DFT results

Compound  Symmetry  Case  Theory  Remark  Result  lab value
CoPt2  I4/mmm  -  r²SCAN  -  formation enthalpy -0.15 eV/atom  -
Ba2Sr3O(O2)4  C2  (103) face  r²SCAN  -  VBM depth below vacuum 4.60 eV  -
SbO(AsO4)  P2_1/c  (110) face, atoms: as cut  r2SCAN+rVV10  -  ionization energy (IE) calculated with a semilocal XC functional 8.15 eV; electron affinity Eea calculated with a semilocal XC functional 5.72 eV  -
brownmillerite-type Ca2Al2O5  -  -  HSE06  -  calculated direct gap Eg^dir 5.31 eV  -
MgMo2O7  Pa-3  -  r²SCAN  -  ρ_calc 3.05 g cm⁻³; decomposition energy ΔEd (compound minus competing phases) 18 meV atom⁻¹; cohesive energy Ec 5.59 eV/atom  -
Dy2Os2Sn  C2/c  -  PBEsol  -  formation enthalpy -0.34 eV/atom  -
Pb2NiF6  P42/ncm  -  r2SCAN+U  -  total magnetic moment per atom 0.00 μ_B/atom  -
Sb3AsTe2  P3m1  -  r2SCAN+D4  -  elongation of the equilibrium crystal habit 1; equilibrium crystal shape (ECS) flatness 2.88; area fraction of the dominant facet family in the Wulff shape 56 %; average surface energy γ_avg of the Wulff particle 0.25 J m-2; energy of formation for a particle 5 nanometres in size 0.023 eV/atom  -
cubic double perovskite Sr2AlSbO6  -  -  r2SCAN+rVV10  -  total magnetic moment per atom 0.00 μ_B/atom  -
SiC  Cmc2_1  -  r²SCAN  -  shear modulus G 152 GPa; modulus of elasticity 363 GPa  SiC (α, P63mc): shear modulus 197 GPa, Young's modulus 430 GPa (polycrystal, dynamic resonance)
RuRh3  Pm-3m  -  r²SCAN  -  total magnetic moment per atom 0.00 μ_B/atom  -
Th7Co4Ge2Si7  Pm  compare: mixture  LDA  -  DFT-LDA atomic volume 19.56 Å³ per atom; energy of formation ΔEf (DFT-LDA) -0.783 eV/atom; maximum local magnetic moment (LDA) 0.00 Bohr magnetons  -
NbVO4  Pbcn  -  HSE06 (on a learned potential's structures, which DFT didn't relax again where its forces were small, with any size correction from that potential's own relaxations, and in HSE06's lattice)  -  HSE06 hybrid-functional diffusion barrier of oxygen vacancies along the easiest route 0.90 eV  -
Ir2Sb3As3  R-3  -  HSE06  -  calculated bandgap 0.73 eV  -
Gd8Si8O27  P1  (001) face  r²SCAN  may be polar  specific surface energy 0.89 J m-2  -
Sr16Hf15PoO48  P-1  -  r2SCAN0  -  ρ_calc 7.71 g cm⁻³; decomposition energy ΔEd (compound minus competing phases) 8 meV atom⁻¹  -
chalcopyrite MgSiAs2  I-42d  (110) face  r²SCAN  -  specific surface energy 0.73 J m-2  -
CsSe4S5  P-1  -  PBEsol  -  total magnetic moment per atom 0.00 μ_B/atom  -
MgZn3Te4  I-42m  -  HSE06  -  calculated bandgap 2.40 eV  MgZn3Te4 (alloy, F-43m): band gap 2.4 eV (UV-vis-NIR transmittance)
SnGe6Si  P-42m  -  HSE06  -  cell volume per atom 23.9 Å³ per atom  -
RbMn6Ge2  P4/mmm  -  r²SCAN  -  ρ_calc 4.94 g cm⁻³; decomposition energy ΔEd (compound minus competing phases) 81 meV atom⁻¹; cohesive energy Ec 3.16 eV/atom; total DOS at the Fermi energy 0.38 per eV per atom  -
Li7TlAg32F40  P4  -  r²SCAN  -  ρ_calc 7.04 g cm⁻³; decomposition energy ΔEd (compound minus competing phases) 30 meV atom⁻¹; cohesive energy Ec 3.26 eV/atom  -
Li12BiNb3O16  R3m  -  HSE06  -  calculated bandgap 4.23 eV  -
Lu6Mg5Ge5O24  I-42d  -  r²SCAN  -  incompressibility 157 GPa  -
Ti4SiN2  Cmcm  (130) surface  r²SCAN  -  E_vac − EF 3.83 eV  -
K3Gd3O5NH  C2/m  (001) face  r²SCAN  may be polar  specific surface energy 0.73 J m-2  -
LaInTi2Sb2O12  P312  -  r²SCAN  -  total magnetic moment per atom 0.00 μ_B/atom  -
Ti3C  P-3m1  -  PBEsol  -  formation enthalpy -0.48 eV/atom  -
half-Heusler ZrNiSn  F-43m  temperature: 300, doping: 20  scattering in proportion to the density of states in r2SCAN with spin-orbit coupling  -  Seebeck coefficient at 300 K and an electron concentration of 10²⁰ cm⁻³ with a scattering rate proportional to the density of states -139 μV K⁻¹; S (p = 10²⁰ cm⁻³, T = 300 K, τ⁻¹ ∝ DOS) 203 μV K⁻¹  -
MnCoAl2  R-3m  -  r²SCAN  -  incompressibility 133 GPa  -
NaHg2AlTe4  I-42m  -  r2SCAN+rVV10  -  ρ_calc 5.84 g cm⁻³; cohesive energy Ec 2.49 eV/atom  -
GdHO  Pnma  -  r²SCAN  -  formation enthalpy -2.40 eV/atom  -